Computed values

| Crystal | Symmetry | Case | experiment | Functional | Remark | Energy of formation [eV/atom] |
|---|---|---|---|---|---|---|
| Y3GeTe2 | P-3m1 | - | - | r2SCAN+SOC | doubtful: it includes the strain energy of another functional's geometry | -1.5 |
| YMn2PN | Cmcm | - | - | SOGGA | doubtful: it includes the strain energy of another functional's geometry | -1.1 |
| TaSnSSe3 | No. 6 | - | - | r2SCAN+rVV10 | doubtful: it includes the strain energy of another functional's geometry | -0.7 |
| Pd2Ga2Al | P-3m1 | - | - | DFT (PBEsol) | - | -0.6 |
| BeCdHg3S5 | No. 1 | - | - | DFT (PBEsol) | - | -0.4 |
| La3Al5SnO14 | No. 150 | - | - | SCAN | doubtful: it includes the strain energy of another functional's geometry | -3.4 |
| In4AlN3P2 | No. 160 | - | - | DFT (PBEsol) | - | -0.1 |
| FeCo2Pt | No. 123 | - | - | AM05 | doubtful: it includes the strain energy of another functional's geometry | -0.1 |
| NbNi2Al | No. 123 | - | - | MACE-MPA-0 (machine-learned potential) | - | -0.4 |
| Ba2Sr2P2O | No. 139 | - | - | DFT (r2SCAN) | - | -1.8 |
| In5N2P2Sb | No. 119 | - | - | vdW-DF3-opt2 | doubtful: it includes the strain energy of another functional's geometry | 0.1 |
| Co2NiTe6 | No. 162 | atomically thin sheet, 1L | - | DFT-LDA | - | -0.1 |
| ZrTiO4 (zirconium titanate) | No. 31 | - | ZrTiO4 (alloy, Pbcn): formation enthalpy -2024 kJ/mol (298.15 K, oxide-melt solution calorimetry) | MS2 | doubtful: it includes the strain energy of another functional's geometry | -3.2 |
| BiSb3V4O16 | No. 3 | - | - | DFT (r2SCAN) | - | -2.1 |
| ScAl5N6 | No. 157 | - | - | r2SCAN+D3(BJ) | - | -1.7 |
| TaNb5 | No. 216 | - | - | RPA@r2SCAN | - | 0.1 |